Simulation summary

Crystal, Symmetry, Theory, Remark, Result, measured
barium manganese nickel phosphide Ba3Mn4Ni2P6, No. 139, r²SCAN, -, largest atomic moment 3.67 μB; magnetisation 0.00 T; size of the spin polarisation at Fermi level 0.0 %; lead of parallel spins over the best other order -512 meV per magnetic atom, -
ferberite (FeWO4), -, r²SCAN+U, -, largest atomic moment 3.45 μB; magnetisation 0.00 T; lead of parallel spins over the best other order -2.7 meV per magnetic atom, "ordered moment 4.75 μB (for Fe, 30 K, neutron powder diffraction)"
potassium sodium cobalt oxide KNaCoO3, No. 4, r²SCAN+U, -, largest atomic moment 2.88 μB; magnetisation 0.00 T; lead of parallel spins over the best other order -237 meV per magnetic atom, -
EuPbBi2, P4/mmm, r²SCAN+rVV10, -, largest atomic moment 6.88 μB; magnetisation 0.00 T; size of the spin polarisation at Fermi level 0.0 %; lead of parallel spins over the best other order -21 meV per magnetic atom, -
As2 Cr1 O7, No. 5, r²SCAN, the magnetic order is undecided, largest atomic moment 1.68 μB; magnetisation 0.20 T; lead of parallel spins over the best other order 1 meV per magnetic atom, -
FeB, I41/amd, LDA, the magnetic order is undecided, largest atomic moment 1.22 μB; magnetisation 0.95 T; size of the spin polarisation at Fermi level 66 %; lead of parallel spins over the best other order 5 meV per magnetic atom, "FeB (Pnma): ordered moment 1.1 μB (for Fe, 4 K, magnetisation), saturation moment per atom 0.56 μB (extrapolated to 0 K)"
ruthenium vanadium oxide RuVO4, No. 65, r²SCAN, -, largest atomic moment 0.96 μB; magnetisation 0.17 T; size of the spin polarisation at Fermi level 80 %; lead of parallel spins over the best other order -41 meV per magnetic atom, -
Y3Co2Ge3, Cmcm, r²SCAN, -, largest atomic moment 1.32 μB; magnetisation 0.00 T; size of the spin polarisation at Fermi level 0.0 %; lead of parallel spins over the best other order -5 meV per magnetic atom, -
ZrFe4Co, F-43m, r²SCAN, -, largest atomic moment 2.60 μB; magnetisation 1.59 T; size of the spin polarisation at Fermi level 61 %; lead of parallel spins over the best other order 162 meV per magnetic atom, -
potassium manganese vanadium chloride K2MnVCl6, No. 14, PBE, -, largest atomic moment 4.32 μB; magnetisation 0.10 T; lead of parallel spins over the best other order -22 meV per magnetic atom, -
copper iron oxide CuFe3O6, No. 148, r²SCAN, -, largest atomic moment 3.69 μB; magnetisation 0.36 T; lead of parallel spins over the best other order -193 meV per magnetic atom, -
Cl1 Mn1 O3 Sr2, No. 129, PBE, -, largest atomic moment 3.15 μB; magnetisation 0.41 T; size of the spin polarisation at Fermi level 100 %; lead of parallel spins over the best other order 0.0 meV per magnetic atom, -
lithium iron oxide Li3FeO4, No. 13, r²SCAN+U, -, largest atomic moment 2.56 μB; magnetisation 0.00 T; lead of parallel spins over the best other order -21.8 meV per magnetic atom, -
TlU2O6, Fm-3m, r²SCAN, the magnetic order is undecided, largest atomic moment 0.90 μB; magnetisation 0.08 T; lead of parallel spins over the best other order 0.0 meV per magnetic atom, -
palladium fluoride PdF3, No. 167, r²SCAN, -, largest atomic moment 0.68 μB; magnetisation 0.23 T; size of the spin polarisation at Fermi level 100 %; lead of parallel spins over the best other order 12 meV per magnetic atom, "PdF3 (phase not stated): saturation moment per atom 0.225 μB (4.2 K); PdF3 (R-3): ordered moment 1.75 μB (powder, for Pd, neutron diffraction)"
Co-Pt-Sn compound Co5Pt13Sn2, No. 65, PBE, -, largest atomic moment 2.17 μB; magnetisation 0.27 T; size of the spin polarisation at Fermi level 15 %; lead of parallel spins over the best other order -7 meV per magnetic atom, -